First-principles data

crystal  space group  case  theory  remark  result  experimental value
lead(IV) fluoride  No. 139  at 4 GPa  PBE+D3(BJ)  -  static dielectric constant 13  -
Mn  Fm-3m  at 2 GPa  GGA-PBE  doubtful  volume 11 Å³ per atom  Mn (I-43m) at ambient pressure: volume = 12.21 Å³/atom (298 K, diffraction)
Na2 Ni1 O2  No. 71  -  GGA-PBE  -  energy relative to the Cmc21 structure 1.76 meV/atom  -
HfGeO4  I41/a  at 10 GPa  r²SCAN  -  volume 10 Å³ per atom  HfGeO4 (I41/a) at ambient pressure: volume = 10.34 Å³/atom (diffraction)
Ge2 Hf2 I1 P1  No. 99  -  PET-OMat-S (machine-learned potential)  -  elastic constant C44 54.47 GPa  -
Co2Ni3Al5  Cmmm  -  GGA-PBE  -  density of states within about 0.2 eV of the Fermi level 0.466 states/eV per atom  -
As2 Mo1 Nb1  No. 187  applied [1-100]–[11-20] shear of +2.4%  GGA-PBE  -  density of states within about 0.2 eV of the Fermi level 0.702 states/eV per atom  -
titanium(III) nitride  -  -  DFT-LDA  without LO-TO splitting  highest zone-center phonon frequency 554 cm⁻¹  -
Al2 As3 Ga1  No. 63  at 6 GPa  GGA-PBE  -  longest distance from Ga to its first shell of neighbours 2.469 Å; change in volume -8.308 %  -
ordered Ga$_{0.75}$Al$_{0.25}$As  No. 156  uniaxially strained by +3.6% along [0001]  r²SCAN  -  volume 23 Å³ per atom  -
Mo1 Se4 Ta1  -  atomically thin sheet, uniaxially strained in-plane by -1.5%, normal to a shortest lattice vector  PET-MAD-S 1.6 (machine-learned potential)  -  lowest optical phonon at the zone centre (negative if imaginary) 90.13 cm⁻¹  -
vacancy-ordered double perovskite caesium hexachloroplumbate(IV)  -  at 6 GPa  GGA-PBE  -  lattice constant a 9.829 Å; density 4.796 g/cm³; mean distance to the nearest neighbour 2.738 Å; shortest distance from Cl to its first shell of neighbours 2.527 Å; longest distance from Cl to its first shell of neighbours 2.527 Å; change in volume -24.94 %  Cs2PbCl6 (K2PtCl6 type (J1_1), Fm-3m) at ambient pressure: a = 10.44 Å
ZnTa2O6  P42/mnm  -  HSE06@PBE  -  calculated band gap 4.7 eV  ZnTa2O6 (Pbcn): band gap = 4.36 eV
Br1 Cs1 I5 Rb1 Si1  No. 44  +2.4% equibiaxial strain in (001), other strain components zero  GGA-PBEsol  -  energy relative to the unstrained cell 2.813 meV/atom; mean in-plane stress, positive in tension 0.495 GPa  -
Br6 Cs3 Y1  No. 225  at 6 GPa  DFT-LDA  -  calculated smallest direct gap 4.176 eV  -
Cl8 Hf1 Sn1  No. 3  -  PET-MAD-S 1.6+D3(BJ) (machine-learned potential)  -  volume 27 Å³ per atom  -